Calculated properties

We ran r²SCAN on BiTiZr [I4/mmm] and found that its max. atomic moment is 0.85 μ_B, its magnetic polarization J is 0.00 T, its magnitude of the spin polarisation P at the Fermi energy is 0.0 % and its ferromagnetic stabilization energy relative to the lowest competing magnetic order is -16.8 meV per magnetic atom.
We ran r²SCAN on FeRb2F6 [I4/mmm] and found that its max. atomic moment is 3.13 μ_B and its magnetic polarization J is 0.31 T.
We ran r²SCAN on MnCuLiS2 [P4_222] and found that its max. atomic moment is 4.04 μ_B, its magnetic polarization J is 0.00 T and its ferromagnetic stabilization energy relative to the lowest competing magnetic order is -143 meV per magnetic atom.
When TiNaSi2O6 [C2/c] is calculated with r²SCAN+U (remark: the magnetic order is undecided), the max. atomic moment is 0.71 μ_B, the magnetic polarization J is 0.00 T and the ferromagnetic stabilization energy relative to the lowest competing magnetic order is 0.0 meV per magnetic atom.
When La2I5 [P2_1/m] is calculated with r²SCAN+rVV10, the max. atomic moment is 0.20 μ_B, the magnetic polarization J is 0.04 T and the ferromagnetic stabilization energy relative to the lowest competing magnetic order is 0.0 meV per magnetic atom.
We ran r²SCAN+U on KFePdF6 [P312] (remark: the magnetic order is undecided) and found that its max. atomic moment is 4.09 μ_B, its magnetic polarization J is 0.24 T and its ferromagnetic stabilization energy relative to the lowest competing magnetic order is -7 meV per magnetic atom.
We ran r²SCAN on LaRu3Zn2 [P6/mmm] and found that its max. atomic moment is 0.98 μ_B, its magnetic polarization J is 0.00 T, its magnitude of the spin polarisation P at the Fermi energy is 0.0 % and its ferromagnetic stabilization energy relative to the lowest competing magnetic order is -4.7 meV per magnetic atom.
When CrMoF6 [P21/c] is calculated with r²SCAN+U, the max. atomic moment is 2.39 μ_B, the magnetic polarization J is 0.00 T and the ferromagnetic stabilization energy relative to the lowest competing magnetic order is -8 meV per magnetic atom.
We ran r²SCAN+rVV10 on GdO2H [R3m] and found that its max. atomic moment is 6.84 μ_B, its magnetic polarization J is 0.00 T and its ferromagnetic stabilization energy relative to the lowest competing magnetic order is -4 meV per magnetic atom.
We ran r²SCAN on GdRu2CP [Cmcm] and found that its max. atomic moment is 6.97 μ_B, its magnetic polarization J is 0.00 T, its magnitude of the spin polarisation P at the Fermi energy is 0.0 % and its ferromagnetic stabilization energy relative to the lowest competing magnetic order is -7 meV per magnetic atom.
We ran r²SCAN on Cu3Cs4F10 [C2] and found that its max. atomic moment is 0.75 μ_B, its magnetic polarization J is 0.11 T and its ferromagnetic stabilization energy relative to the lowest competing magnetic order is 2 meV per magnetic atom.
We ran r²SCAN on AlTaMn2 [Fm-3m] and found that its max. atomic moment is 2.95 μ_B, its magnetic polarization J is 0.92 T, its magnitude of the spin polarisation P at the Fermi energy is 9 % and its ferromagnetic stabilization energy relative to the lowest competing magnetic order is 105 meV per magnetic atom.
When ReCrB [P4/mbm] is calculated with r²SCAN, the max. atomic moment is 1.09 μ_B, the magnetic polarization J is 0.00 T, the magnitude of the spin polarisation P at the Fermi energy is 0.0 % and the ferromagnetic stabilization energy relative to the lowest competing magnetic order is -11 meV per magnetic atom.
We ran r²SCAN+U on Na4Fe3O8 [R-3m] (remark: the magnetic order is undecided) and found that its max. atomic moment is 3.40 μ_B, its magnetic polarization J is 0.87 T and its ferromagnetic stabilization energy relative to the lowest competing magnetic order is 1 meV per magnetic atom.
We ran r²SCAN+rVV10 on MnSbClF4 [P-1] and found that its max. atomic moment is 4.10 μ_B, its magnetic polarization J is 0.00 T and its ferromagnetic stabilization energy relative to the lowest competing magnetic order is -28 meV per magnetic atom.
When Mn3F7 [P-1] is calculated with r²SCAN+U, the max. atomic moment is 4.23 μ_B, the magnetic polarization J is 0.00 T and the ferromagnetic stabilization energy relative to the lowest competing magnetic order is -8 meV per magnetic atom.
We ran r²SCAN+U+rVV10 on WMnBr5 [C2/m] and found that its max. atomic moment is 4.44 μ_B, its magnetic polarization J is 0.00 T and its ferromagnetic stabilization energy relative to the lowest competing magnetic order is -191 meV per magnetic atom.
When HgNb3 [Pm-3n] is calculated with r²SCAN, the max. atomic moment is 0.13 μ_B, the magnetic polarization J is 0.10 T, the magnitude of the spin polarisation P at the Fermi energy is 24 % and the ferromagnetic stabilization energy relative to the lowest competing magnetic order is 1 meV per magnetic atom.
In experiments on RbCoCl3 (P63/mmc), the ordered moment is 3.19 μB (for Co, 1.5 K, neutron powder diffraction). We ran r²SCAN+U+rVV10 on RbCoCl3 [Pm-3m] and found that its max. atomic moment is 2.64 μ_B, its magnetic polarization J is 0.00 T and its ferromagnetic stabilization energy relative to the lowest competing magnetic order is -81 meV per magnetic atom.
When CrMn2Cl6 [Pnnm] is calculated with r²SCAN+U, the max. atomic moment is 4.46 μ_B.
When Ce2N [R-3m] is calculated with r²SCAN, the max. atomic moment is 0.96 μ_B, the magnetic polarization J is 0.00 T, the magnitude of the spin polarisation P at the Fermi energy is 0.0 % and the ferromagnetic stabilization energy relative to the lowest competing magnetic order is -7 meV per magnetic atom.
When CoK2O3 [Cmcm] is calculated with HSE, the max. atomic moment is 2.09 μ_B, the magnetic polarization J is 0.00 T and the ferromagnetic stabilization energy relative to the lowest competing magnetic order is -31 meV per magnetic atom.
When CrBaSe2 [P4/nmm] is calculated with GGA-PBE, the max. atomic moment is 3.30 μ_B, the magnetic polarization J is 0.00 T, the magnitude of the spin polarisation P at the Fermi energy is 0.0 % and the ferromagnetic stabilization energy relative to the lowest competing magnetic order is -5 meV per magnetic atom.
We ran r²SCAN+U on FeLaCaO4 [P4/nmm] and found that its max. atomic moment is 3.80 μ_B, its magnetic polarization J is 0.00 T and its ferromagnetic stabilization energy relative to the lowest competing magnetic order is -235 meV per magnetic atom.